Simulation summary

[GFN1-xTB (tight binding)] Pt7Cu (space group Fm-3m), -1% uniaxial strain along [111]: volume = 16.8 Å³/atom; vs observed: unstrained Pt7Cu (Fm-3m): volume = 14.77 Å³/atom (diffraction)
[r²SCAN] Sc₂PdGa₂ (space group Amm2, orthorhombic): volume = 18.1 Å³/atom
[GGA-PBEsol] CaCuO₂ (space group Cmmm, orthorhombic): density of states within about 0.2 eV of the Fermi level = 0.271 states/eV per atom
[GGA-PBE] ErFeAl (space group Amm2, orthorhombic): volume = 17.7 Å³/atom
[WC] BaMgAu (space group P4/nmm, tetragonal) (remark: doubtful: it relaxed to a cell whose proportions differ from the given one's by over 8%): density of states within about 0.2 eV of the Fermi level = 0.759 states/eV per atom
[rVV10] C8H4As2 (space group P21/c), at 1.5 GPa: lattice constant a = 4.206 Å, lattice constant b = 9.455 Å, lattice constant c = 10.11 Å, density = 2.252 g/cm³, mean distance to the nearest neighbour = 1.261 Å, shortest distance from As to its first shell of neighbours = 1.728 Å
[r²SCAN] Zr₃Hf₅Si₈ (space group Pm, monoclinic): volume = 17.2 Å³/atom
[SevenNet-l3i5 (machine-learned potential)] Cr₆InP (space group Pm3̄, cubic): volume = 12.4 Å³/atom
[WC] MgCu2HfTe4 (space group I-42m): lowest optical phonon at the zone centre (negative if imaginary) = 34.48 cm⁻¹
[EAM (force field)] TiMo₄Al (space group C2/m, monoclinic), +0.75% [001] uniaxial strain: volume = 16.2 Å³/atom
[r2SCAN0] Sr₃Ga₃Si₂SbO₁₄ (space group P321, trigonal), lattice fixed to that of Ba₃Ga₃Si₂SbO₁₄: onset of strong absorption (10 per μm) = 6.843 eV, reflectance at 589 nm = 6.124 %, refractive index at 589 nm = 1.658, extinction coefficient at 589 nm = 0.000, refractive index at 193 nm = 1.934, extinction coefficient at 193 nm = 0.038
[GGA-PBEsol] CaSiN₂ (calcium silicon nitride) (space group P4/nmm, tetragonal) (remark: doubtful): hole mass (harmonic mean over directions) = 0.816 m_e
[GGA-PBEsol] YPt4Ag (space group F-43m): lowest optical phonon at the zone centre (negative if imaginary) = 48.26 cm⁻¹
[GGA-PBEsol] FeRh₇ (space group I4/mmm, tetragonal): net magnetic moment = 0.35 μB/atom
[PET-OMat-S (machine-learned potential)] In₂B₂Al₃As₇ (space group R3m, rhombohedral): volume = 22.4 Å³/atom
[GGA-PBEsol] CePt₄In (space group F4̄3m, cubic), biaxially strained by +1% in the (001) plane: density of states within about 0.2 eV of the Fermi level = 0.798 states/eV per atom, energy relative to the unstrained cell = 2.658 meV/atom, mean in-plane stress, positive in tension = 2.291 GPa